Simulation summary

We ran PBEsol on ordered Mg<sub>2</sub>Si<sub>0.5</sub>Ge<sub>0.5</sub> in No. 123 (1 + 1 superlattice) and found that its volume is 21.3 Å³ per atom.
When SnPbP2 in P2/m (1 + 1 superlattice) is calculated with PBE, the density of states N(E) averaged over approximately E<sub>F</sub> ± 0.4 eV is 0.163 states/eV per atom.
We ran PBE on ScGaInN3 in Pc (2 + 2 superlattice) (remark: doubtful: the cell isn't fully relaxed) and found that its volume is 14.2 Å³ per atom.
When a 2D slab of TiSe<sub>2</sub> (titanium(IV) selenide) (two layers, turned 180°, Se over Ti) is calculated with PBE+D3(BJ), the density of states N(E) averaged over approximately E<sub>F</sub> ± 0.2 eV is 0.301 states/eV per atom and the adhesion energy between the two layers is 0.485 J/m2.
We ran PBEsol on Sc2InGaAl2N6 in P4mm (1 + 1 superlattice) and found that its crystal density is 5.518 g/cc, its mean nearest-neighbour distance is 2.059 Å, its cell length a is 3.106 Å, its lattice constant c is 12.87 Å, its mean interatomic distance between indium and its 6 nearest neighbouring atoms is 2.233 Å and its mean interatomic distance between gallium and its 6 nearest neighbouring atoms is 2.156 Å.
We ran PBE on Pd2BiAsBr2 in P2_1 and found that its formation energy from the elements is -0.23 eV/atom.
When perovskite Ti<sub>3</sub>AlC is calculated with PBEsol, the formation energy from the elements is -0.64 eV/atom.
As measured, MoN (hexagonal) has a density of 9.18 g/cm³ (theoretical (full) density). We ran LDA on MoN in P63/mmc and found that its cell length a is 2.820 Å, its lattice constant c is 11.26 Å, its crystal density is 9.420 g/cc, its mean nearest-neighbour distance is 2.137 Å and its mean interatomic distance between molybdenum and its 6 nearest neighbouring atoms is 2.152 Å.
We ran LDA on Ag3Au3InSn in P-6m2 (1 + 1 superlattice) (remark: doubtful: the average over energy may be far from the value at the Fermi level itself, and can even change the other way) and found that its density of states N(E) averaged over approximately E<sub>F</sub> ± 0.4 eV is 0.303 states/eV per atom.
When Cd2SeTe in P-4m2 is calculated with WC, the directional harmonic mean hole mass ⟨1/m<sub>h</sub>*⟩⁻¹ is 0.113 m_e.
We ran HSE06@PBE on a 2D slab of BiSbSTe<sub>2</sub> and found that its calculated smallest direct gap is 1.542 eV.
As measured, CsInCl3 (charge-ordered distorted double perovskite, I4/m) has an optical gap of 3.0 eV (300 K, optical absorbance). When CsInCl3 in Fm-3m is calculated with HSEsol, the calculated band gap is 2.26 eV.
We ran PET-OMat-S (machine-learned potential) on Ta2NbC3 in P-62m and found that its compression modulus is 272 GPa.
We ran PBE on MgSiO3 in C2/m and found that its mean interatomic distance between magnesium and its 6 nearest neighbouring atoms is 2.137 Å.
We ran PBEsol on Cu<sub>2</sub>ZnSnSe<sub>2</sub>S<sub>2</sub> in No. 81 (2 + 2 superlattice) and found that its formation energy from the elements is -0.42 eV/atom.
When CoPt (P4/mmm) is measured, the volume is 13.34 Å³/atom (diffraction). We ran PBE on the Co-Pt compound CoPt in No. 129 (4 + 4 superlattice) and found that its volume is 13.4 Å³ per atom.
We ran PBEsol+D3 on ordered InP<sub>0.5</sub>Sb<sub>0.25</sub>As<sub>0.25</sub> in No. 115 (1 + 1 superlattice) and found that its formation energy from the elements is -0.13 eV/atom.
We ran PBE on DyPtBi in F-43m (remark: doubtful) and found that its density of states N(E) averaged over approximately E<sub>F</sub> ± 0.4 eV is 1.842 states/eV per atom and its spin polarisation near the Fermi level is -84.20 %.
When SiMoN<sub>2</sub> in No. 194 is calculated with r²SCAN, the calculated band gap is 0.00 eV.
When WSeS (tungsten sulfide selenide) in No. 160 (2 + 2 superlattice) is calculated with PBE+D3(BJ), the volume is 18.6 Å³ per atom.
When Co2Pd2Si3Ge in Pm is calculated with MACE-MPA-0 (machine-learned potential), the formation energy from the elements is -0.44 eV/atom.
We ran r²SCAN on a 2D slab of PtSSe and found that its calculated smallest direct gap is 1.860 eV.
We ran PBE on a 2D slab of GeBi<sub>2</sub>Te<sub>4</sub> (two layers, parallel, Te over Bi) and found that its electron affinity is 3.91 eV.
In experiments on NbTe4 (P4/mcc), the band gap is 0 eV (metallic, no gap). When NbTe4 in P4/mcc is calculated with PBE, the calculated band gap is 0.00 eV.